DFT results

tetragonal Ru4Fe4Ir (I4/mmm) | GGA-PBEsol | atomic volume 12.2 Å3/atom
Ta2WCo12 (I4/m) | EAM (force field) | atomic volume 12.1 Å3/atom
trigonal Sn6PtSr2 (P-3m1) | GGA-PBEsol | atomic volume 26.1 Å3/atom
tetragonal TiZr2Hf2N5 (I4mm) | GGA-PBEsol | atomic volume 11.2 Å3/atom
trigonal Zn2PtY3 (P-3m1) | PET-OMAD-S (machine-learned potential) | atomic volume 21.2 Å3/atom
tetragonal HfSb2 (P4/nmm) | GGA-PBEsol | atomic volume 23.5 Å3/atom; vs expt.: HfSb2 (Pnnm): volume 24.00 Å³/atom (diffraction)
Zr2Nb (P4/nmm) | PET-OMat-S (machine-learned potential) | atomic volume 21.7 Å3/atom
monoclinic Sn2Ag8Mg (C2/m) | r2SCAN meta-GGA | atomic volume 18.6 Å3/atom